{"formula": "rock-salt ScAs", "sg": "Fm-3m, No. 225", "case": "-2% biaxial strain parallel to (001)", "xc": "PBEsol", "resistivity at 300 K [μΩ cm]": 12.6, "measured": "unstrained ScAs (Fm-3m): resistivity 219 μΩ cm (powder, 300 K, four-lead)"}
{"formula": "NiAs-type PdTe", "xc": "PBEsol", "resistivity at 300 K [μΩ cm]": 21.7, "measured": "resistivity 61.7 μΩ cm (NiAs-type hexagonal, single crystal, 300 K, four-probe resistivity)"}
{"formula": "hexagonal LaH", "sg": "P6_3/mmc, No. 194", "xc": "PBEsol", "resistivity at 300 K [μΩ cm]": 39.1}
{"formula": "C15 ZrMo2", "case": "at p = 2.5 GPa", "xc": "PBEsol", "resistivity at 300 K [μΩ cm]": 12.5}